First-principles data

When TiMnPd₆ in P4/mmm is calculated with LDA, the formation enthalpy is -0.4 eV/atom.
When Sr₂ZrPtO₆ in I4/m is calculated with N12, the calculated E_gap is 1.7 eV.
We ran r²SCAN on Ba₂SnZr₃O₉ in P4/mmm and found that its calculated density is 6.112 g/cm³, its average nearest-neighbour interatomic distance is 2.261 Å, its lattice parameter a is 4.189 Å, its unit-cell edge length c is 12.56 Å and its Ba-site bond length averaged over the 12 nearest neighbours is 2.968 Å.
When Li2MnSiSe4 in I-42m (+2.25% biaxial strain in the (001) plane, other dimensions held) is calculated with PET-OMat-S (machine-learned potential), the strain-induced change in total energy is 6.515 meV atom⁻¹ and the average of the two in-plane principal stresses (tension taken as positive) is 1.886 GPa.
We ran r²SCAN on CaCu₂SiSe₃Te in Cm (Cm configuration, 44% heteroatomic pairs) (remark: doubtful) and found that its conduction-band effective mass is 0.25 m₀.
We ran r2SCAN+rVV10 on ZnSb₄Te₇ in P-3m1 and found that its calculated density is 6.406 g/cm³, its average nearest-neighbour interatomic distance is 2.982 Å, its lattice parameter a is 4.263 Å, its unit-cell edge length c is 23.81 Å and its Zn-site bond length averaged over the 6 nearest neighbours is 2.892 Å.
When PbCdSe₂ in P3m1 (at a pressure of 8 GPa) is calculated with TM, the orientationally averaged effective hole mass (harmonic average) is 0.680 m₀.
We ran rigid-ion Morse (force field) on Ba₅SrTi₄O₁₄ in Amm2 (ε = +1% along [001], all other strain components zero) and found that its strain-induced change in total energy is 0.836 meV atom⁻¹ and its σ (uniaxial, tension positive) is 1.854 GPa.
When zinc-blende CdSe is calculated with OFR2, the conduction-band effective mass is 0.07 m₀. Measurements on CdSe (F-43m) find an electron mass of 0.119 m_e (film, doped, 10.5 nm, 4.2 K, cyclotron resonance).
When C₆F₈O₄ in P-1 (at a pressure of 3 GPa) is calculated with LDA, the V/N is 9 A^3/atom.
We ran GGA-PBEsol on Sn7C3 in Cm and found that its formation enthalpy is 0.6 eV/atom.
When LuCu₅ in F-43m is calculated with LDA+SOC, the formation enthalpy is -0.2 eV/atom. When it is measured, the formation enthalpy is -113 kJ/mol (give or take 0.02, by direct synthesis calorimetry).
When RuRhCo₆ in Pmm2 (under biaxial strain of +2% in the (001) plane) is calculated with r²SCAN, the magnetic moment is 1.5 μB/atom.
We ran GGA-PBEsol on MgLaPd in P-62m and found that its formation enthalpy is -0.6 eV/atom.
When Ni₃In₂Bi in P6/mmm (P6/mmm configuration, 33% heteroatomic pairs) is calculated with r²SCAN, the formation enthalpy is -0.1 eV/atom.
When CaAg2Ga3 in P6/mmm is calculated with PET-OMAD-S (machine-learned potential) (remark: without LO-TO splitting), the maximum zone-center phonon frequency (no LO-TO splitting) is 226 cm-1.
We ran GGA-PBEsol on Ni₃CoInBi in P-6m2 and found that its formation enthalpy is 0.1 eV/atom.
When Ru₃ZnSi₂ in P4/mmm (at a pressure of 6 GPa) is calculated with r²SCAN, the density of states within about 0.2 eV of the Fermi energy is 0.583 states/eV per atom.
We ran GGA-PBEsol on Ba₄NiAgO₈ in Cmmm and found that its V/N is 15 A^3/atom.
We ran rVV10 on C₈H₇BrS₂ in P-1 and found that its V/N is 12 A^3/atom.
When Ni₃HgAlGa in Pmmm (under biaxial strain of -1% in the (001) plane) is calculated with r²SCAN, the density of states within about 0.4 eV of the Fermi energy is 0.453 states/eV per atom, the strain-induced change in total energy is 1.699 meV atom⁻¹ and the average of the two in-plane principal stresses (tension taken as positive) is -2.017 GPa.
We ran r2SCAN+SOC on YFe₂Ge₂ in I4/mmm and found that its calculated E_gap is 0.0 eV. Measurements on it find a band gap of 0 eV (a metal, no gap).
We ran HLE17 on TiNb4C4 in I4/m (-2% uniaxial strain along [110]) and found that its density of states within about 0.2 eV of the Fermi energy is 0.439 states/eV per atom.
We ran r²SCAN on Pb₂FeSbO₆ in Fm-3m (remark: not the ground state) and found that its calculated density is 8.979 g/cm³, its average nearest-neighbour interatomic distance is 2.153 Å, its lattice parameter a is 7.984 Å and its Sb-site bond length averaged over the 6 nearest neighbours is 1.981 Å. In experiments on it, a = 7.984 Å (300 K, powder X-ray diffraction).
When MgZrZn in P4/nmm is calculated with r²SCAN (remark: doubtful), the isotropic shear modulus μ (Hill approximation) is 45.67 GPa, the Hill-averaged Poisson ratio is 0.233, the longitudinal sound velocity vl (polycrystalline) is 5.053 km s⁻¹, the S-wave velocity of the polycrystalline material is 2.983 km s⁻¹ and the elastic Debye temperature θD is 365.5 K.
When Hf₃Zr₂WN₆ in P3m1 is calculated with GGA-PBEsol (remark: without LO-TO splitting), the maximum zone-center phonon frequency (no LO-TO splitting) is 641 cm-1.
When In₂Al₃AsSb₄ in Cm is calculated with GGA-PBEsol, the conduction-band effective mass is 0.05 m₀.
We ran PET-MAD-S 1.6 (machine-learned potential) on Sr₂BaPBi in P4/mmm and found that its isotropic shear modulus μ (Hill approximation) is 21.87 GPa, its E_VRH is 52.51 GPa, its elastic constant C11 is 76.91 GPa, its elastic constant C12 is 8.52 GPa, its elastic constant C13 is 4.23 GPa and its elastic constant C33 is 75.45 GPa.
We ran rVV10 on HfTe₂ in P6₃/mmc and found that its density of states within about 0.2 eV of the Fermi energy is 0.289 states/eV per atom.
We ran GGA-PBEsol on Nb₂HfTaC₂N₂ in C2/m and found that its formation enthalpy is -1.1 eV/atom.
When HfSi6CGe6 in Cm is calculated with PET-OMAD-S (machine-learned potential), the formation enthalpy is 0.2 eV/atom.
We ran r²SCAN on MoRuSi in Pnma and found that its calculated density is 8.943 g/cm³, its average nearest-neighbour interatomic distance is 2.443 Å, its lattice parameter a is 6.239 Å, its unit-cell edge length b is 3.762 Å, its unit-cell edge length c is 7.124 Å and its Ru-site bond length averaged over the 4 nearest neighbours is 2.372 Å.